Calculations on RaAg2GeS4 (I-42m) with HSE06 yield a computed minimum direct band gap of 2.38 eV.

Calculations on CsTeSe$_{3}$ (P2$_{1}$/c) with HSE06 yield a computed minimum direct band gap of 1.62 eV and a computed E$_{g}$^SOC of 1.27 eV.

With HSE06, we obtain for LaCdPO (R-3m) a computed minimum direct band gap of 2.17 eV, a computed E$_{g}$^SOC of 2.06 eV, a ρ of 6.09 g/cm^3 and a decomposition energy ΔE$_{d}$ (compound minus competing phases) of -30 meV atom⁻¹.

Calculations on AgAsS (Pnma) with HSE06 yield a computed minimum direct band gap of 0.72 eV, a ρ of 5.02 g/cm^3 and a decomposition energy ΔE$_{d}$ (compound minus competing phases) of 10 meV atom⁻¹.

With HSE06, we obtain for ordered GeSe$_{0.75}$S$_{0.25}$ (P$\bar{1}$) a computed minimum direct band gap of 1.47 eV and a computed E$_{g}$^SOC of 1.46 eV. As measured, GeSe0.75S0.25 (alloy, Pnma) has a band gap of 1.27 eV (nanostructure, diffuse reflectance).

Calculations on ordered Mg$_{0.25}$Cd$_{0.25}$Zn$_{0.5}$Se (I$\bar{4}$2m) with HSE06 yield a computed minimum direct band gap of 2.35 eV, a ρ of 4.78 g/cm^3 and a decomposition energy ΔE$_{d}$ (compound minus competing phases) of 15 meV atom⁻¹.

With HSE06, we obtain for CdSb$_{2}$S$_{4}$ (C2/m) a computed minimum direct band gap of 2.03 eV.

Calculations on Ca$_{3}$PbSe$_{4}$ (Pmmm) with HSE06 yield a computed minimum direct band gap of 2.58 eV, a computed E$_{g}$^SOC of 1.89 eV, a ρ of 4.92 g/cm^3 and a decomposition energy ΔE$_{d}$ (compound minus competing phases) of 13 meV atom⁻¹.